Crystal, Symmetry, Case, expt., Method, Remark, Result
K2GeCl6, "I4/m, #87", "neutral potassium vacancy defect (Vac_K), 36-atom supercell", -, r2SCANh, -, computed widest DOS gap near the Fermi level EF 2.710 eV; M_tot per cell 1 μ_B; maximum local spin moment 0.056 μ_B
LaScAgGa, F-43m, -, -, DFT (LDA), doubtful: it includes the strain energy of another functional's geometry, formation energy per atom -0.35 eV per atom
intermetallic MgPt2Zn2Ga2, "R-3m, #166", "(11-20) face, film thickness 8.6 Å", -, DFT-HSE06, -, computed band gap 0.00 eV
Mn2Ta2O7 (manganese tantalum oxide), "C2/m, #12", "hafnium at the tantalum position (Hf_Ta), 1/6 substitution", -, DFT-r2SCAN, not the ground state, M_tot per cell 29 μ_B; maximum local spin moment 4.320 μ_B
Ca2Pt3PdAl4, P-4m2, -, -, AM05, -, electronic density of states near the Fermi level (within about 0.4 eV) 0.493 states/eV per atom
intermetallic ScW, "P4/nmm, #129", "(001) face, film thickness 15.0 Å", -, r2SCAN+SOC, -, electron work function 2.99 eV
Ga4Te5Se, P1, -, -, OFR2, doubtful: it includes the strain energy of another functional's geometry, mixing enthalpy with respect to Cc Ga2Se3 and Cc Ga2Te3 4.491 meV atom⁻¹
Pt2S2SeTe, "Cm, #8", -, -, DFT (LDA), -, electronic density of states near the Fermi level (within about 0.4 eV) 0.243 states/eV per atom
Zn6Mg2S7Se, "Pm, #6", -, -, DFT-HSE06, -, computed widest DOS gap near the Fermi level EF 3.292 eV; computed ε(lowest unoccupied) − ε(highest occupied) 3.292 eV
MgBa2SeO6, "Fm-3m, #225", "neutral hydrogen interstitial (H_i), 40-atom supercell", -, r2SCAN+D3(BJ), -, M_tot per cell 0.997 μ_B; maximum local spin moment 0.163 μ_B
intermetallic NbCo4Cu, "F-43m, #216", "neutral cobalt on the niobium site (Co_Nb), 24-atom supercell", -, DFT-r2SCAN, -, average outward movement of the atoms coordinating the defect site -0.026 Å; greatest distance moved by any host atom 0.031 Å
InSbSe2, "R-3m, #166", "(10-10) face, film thickness 12.0 Å", -, DFT-r2SCAN, -, IP 4.65 eV
Zr3AlSe, Cmcm, -, -, DFT-r2SCAN, -, atomic volume 21.5 Å³ per atom
Bi4AuAgK4Cs6, "C2/m, #12", -, -, DFT-PBEsol, -, mixing enthalpy with respect to R-3m Cs3K2AuBi2 and R-3m Cs3K2AgBi2 -0.223 meV atom⁻¹; hole eff. mass (directional harmonic avg.) 0.921 m0
intermetallic NbRu3Co2Al4, "P4mm, #99", -, -, DFT-r2SCAN, -, formation energy per atom -0.56 eV per atom
GaAl3BAs5, Imm2, "(010) surface, 7.7 Å film", -, DFT-r2SCAN, -, CBM depth below vacuum 4.43 eV
In3PSb2, "P-3m1, #164", -, -, DFT-PBEsol, -, electronic density of states near the Fermi level (within about 0.4 eV) 0.471 states/eV per atom
BiRaO2I, "C2/c, #15", "fluorine at the oxygen position (F_O), 1/12 substitution", -, DFT-r2SCAN, -, M_tot per cell 1 μ_B; maximum local spin moment 0.138 μ_B
intermetallic Mn3Al9Ga, "C2/m, #12", middle pair, -, HISS, doubtful: it includes the strain energy of another functional's geometry, pairwise interaction energy ΔE_int (positive = repulsive) 0.003 eV
Hf4CN, "I4_1md, #109", -, -, DFT-PBEsol, -, electronic density of states near the Fermi level (within about 0.4 eV) 0.488 states/eV per atom
Ge2Bi3SbTe8, "P1, #1", "neutral germanium on the tellurium site (Ge_Te) (site 8 of 8), 28-atom supercell", -, DFT-HSE06, -, computed widest DOS gap near the Fermi level EF 0.546 eV; computed ε(lowest unoccupied) − ε(highest occupied) 0.000 eV
intermetallic Pt2Ag, "P-3m1, #164", -, -, DFT-r2SCAN, -, atomic volume 15.8 Å³ per atom
TaNb2N3, P-3m1, "neutral N vacancy (site 1 of 4), 48-atom cell, from the pure elements", -, PET-OMAD-S (machine-learned potential), -, formation energy 2.29 eV
Mg4GaSn, -, "(101) film, about 11 Å thick ({111} on the underlying cubic axes)", -, DFT-PBEsol, doubtful, electronic density of states near the Fermi level (within about 0.2 eV) 0.482 states/eV per atom
aluminum trichloride, "R-3, #148", -, AlCl3 (C2/m): volume 22.09 Å³/atom (diffraction), PET-OMAD-S+D3(BJ) (machine-learned potential), -, atomic volume 21.1 Å³ per atom
Sc3CuAl2, P4/mmm, "(101) surface, 6.1 Å film", -, HISS, -, electron work function 3.92 eV
intermetallic Mg2YAg, "F-43m, #216", "(110) face, film thickness 7.4 Å", -, DFT-HSE06, -, electron work function 3.59 eV
FePt6Cu, P4/mmm, "Zn substituting for Fe, 1 in 4", -, DFT-r2SCAN, -, electronic density of states near the Fermi level (within about 0.4 eV) 0.774 states/eV per atom; spin polarization P close to the Fermi level -4.81 %; M_tot per cell 13.96 μ_B; maximum local spin moment 3.566 μ_B
intermetallic Ta7Mo, "R-3m, #166", "neutral tantalum vacancy defect (Vac_Ta) (next to 14 Ta), 32-atom supercell", -, DFT-HSE06, -, electronic density of states near the Fermi level (within about 0.4 eV) 0.904 states/eV per atom
intermetallic YPt5Pd2, "Pbam, #55", "gold at the palladium position (Au_Pd), 1/8 substitution", -, DFT-PBEsol, -, electronic density of states near the Fermi level (within about 0.4 eV) 1.007 states/eV per atom
orthorhombic dicobalt silicide, -, "platinum at the cobalt position (Pt_Co) (site 1 of 2), 1/16 substitution", -, MACE-MPA-0 (machine-learned potential), -, substitution energy 0.05 eV
zincblende beryllium telluride, -, -, "BeTe (F-43m): C11 89 GPa (film, Raman frequencies of folded acoustic phonons)", DFT-PBEsol, -, shear modulus (VRH average) 40.97 GPa; VRH-averaged elastic modulus E 100.2 GPa; second-order elastic constant C11 100.3 GPa; second-order elastic constant C12 40.38 GPa; second-order elastic constant C44 50.53 GPa; VRH Poisson's ratio 0.223